Computed values

Formula & Space group & lab value & Theory & Result \\
\hline
BaBiBS$_{4}$ & P$\bar{1}$ & - & DFT-r2SCAN & ω$_{max}$(Γ) without LO-TO splitting 909 1/cm; Raman shift of the strongest line from 120 to 400 cm⁻¹ 330 1/cm; Raman efficiency of the most intense line between 120 and 400 cm⁻¹ 2000.2 10⁻⁹ per cm and steradian; area of the most intense Raman band in the 120–400 cm⁻¹ range as a percentage of the full-spectrum area 23 %; total Raman efficiency S$_{tot}$ in the 120–400 cm⁻¹ window without LO lines 4633.8 10⁻⁹ per cm and steradian \\
Ba$_{3}$Ti$_{3}$O$_{6}$(BO$_{3}$)$_{2}$ & P$\bar{6}$2m & - & DFT-r2SCAN & ω$_{max}$(Γ) without LO-TO splitting 1326 1/cm \\
Dy$_{2}$MgTiO$_{6}$ & P2$_{1}$/c & - & DFT-r2SCAN & ω$_{max}$(Γ) without LO-TO splitting 703 1/cm; Raman shift of the strongest line from 700 to 1400 cm⁻¹ 703 1/cm; Raman efficiency of the most intense line between 700 and 1400 cm⁻¹ 124.9 10⁻⁹ per cm and steradian; area of the most intense Raman band in the 700–1400 cm⁻¹ range as a percentage of the full-spectrum area 24 %; total Raman efficiency S$_{tot}$ in the 700–1400 cm⁻¹ window without LO lines 124.9 10⁻⁹ per cm and steradian \\
SrGeN & R$\bar{3}$m & - & r2SCAN+rVV10 & ω$_{max}$(Γ) without LO-TO splitting 723 1/cm \\
ZrVO$_{4}$ & P2/c & - & DFT-r2SCAN & ω$_{max}$(Γ) without LO-TO splitting 781 1/cm; strength of the most intense infrared absorption line normalised to the summed strength of all lines 17 %; integrated molar absorption coefficient of the strongest IR line 1465 km/mol per formula unit; ΣI_IR/V (all modes) 138.13 km/mol per Å³ \\
KLiP$_{2}$O$_{6}$ & C2/c & - & DFT-r2SCAN & ω$_{max}$(Γ) without LO-TO splitting 1330 1/cm; Raman shift of the strongest line from 700 to 1400 cm⁻¹ 1170 1/cm; Raman efficiency of the most intense line between 700 and 1400 cm⁻¹ 28.2 10⁻⁹ per cm and steradian; area of the most intense Raman band in the 700–1400 cm⁻¹ range as a percentage of the full-spectrum area 24 %; total Raman efficiency S$_{tot}$ in the 700–1400 cm⁻¹ window without LO lines 49.8 10⁻⁹ per cm and steradian \\
BaAg$_{2}$Au$_{3}$ & P6/mmm & - & DFT-r2SCAN & ω$_{max}$(Γ) without LO-TO splitting 173 1/cm; lowest optic-mode frequency ω$_{opt}$,min 39 1/cm; Ba vibrational wavenumber (in phase with its own images) 72.5 1/cm \\
MgB$_{4}$ & Pnma & - & r2SCAN+rVV10 & ω$_{max}$(Γ) without LO-TO splitting 1137 1/cm; Raman efficiency of the most intense line between 700 and 1400 cm⁻¹ 5815.1 10⁻⁹ per cm and steradian; area of the most intense Raman band in the 700–1400 cm⁻¹ range as a percentage of the full-spectrum area 20 %; total Raman efficiency S$_{tot}$ in the 700–1400 cm⁻¹ window without LO lines 16420.2 10⁻⁹ per cm and steradian \\
PbCl2-type CaF$_{2}$ & - & CaF2 (fluorite, Fm-3m): highest zone-centre phonon = 323 cm⁻¹ (single crystal, 300 K, Raman spectroscopy) & rev-vdW-DF2 & ω$_{max}$(Γ) without LO-TO splitting 417 1/cm \\
InAsS & Pnma & - & rev-vdW-DF2 & ω$_{max}$(Γ) without LO-TO splitting 291 1/cm \\
YRu2CP & Cmcm & - & DFT-r2SCAN & ω$_{max}$(Γ) without LO-TO splitting 913 1/cm; lowest optic-mode frequency ω$_{opt}$,min 104 1/cm; Y vibrational wavenumber (in phase with its own images) 156.4 1/cm \\
BaAgIn$_{4}$ & Cmcm & - & r2SCAN+rVV10 & ω$_{max}$(Γ) without LO-TO splitting 161 1/cm; lowest optic-mode frequency ω$_{opt}$,min 35 1/cm; Ba vibrational wavenumber (in phase with its own images) 92 1/cm \\
Ca$_{2}$ZnGa$_{7}$ & C2 & - & DFT-r2SCAN & ω$_{max}$(Γ) without LO-TO splitting 247 1/cm; lowest optic-mode frequency ω$_{opt}$,min 36 1/cm; Ca vibrational wavenumber (in phase with its own images) 133.8 1/cm \\
Pd$_{3}$P & Pnma & - & DFT-r2SCAN & ω$_{max}$(Γ) without LO-TO splitting 407 1/cm; lowest optic-mode frequency ω$_{opt}$,min -13 1/cm \\
Ca$_{3}$MoO$_{6}$ & R$\bar{3}$ & - & DFT-r2SCAN & ω$_{max}$(Γ) without LO-TO splitting 778 1/cm; Raman efficiency of the most intense line between 120 and 400 cm⁻¹ 53.6 10⁻⁹ per cm and steradian; area of the most intense Raman band in the 120–400 cm⁻¹ range as a percentage of the full-spectrum area 7 %; total Raman efficiency S$_{tot}$ in the 120–400 cm⁻¹ window without LO lines 182.4 10⁻⁹ per cm and steradian \\
CuNiO$_{2}$ & C2/m & - & r2SCAN+U & ω$_{max}$(Γ) without LO-TO splitting 572 1/cm; strength of the most intense infrared absorption line normalised to the summed strength of all lines 39 %; integrated molar absorption coefficient of the strongest IR line 794 km/mol per formula unit; ΣI_IR/V (all modes) 53.26 km/mol per Å³; wavenumber of the most intense infrared absorption band 467 1/cm \\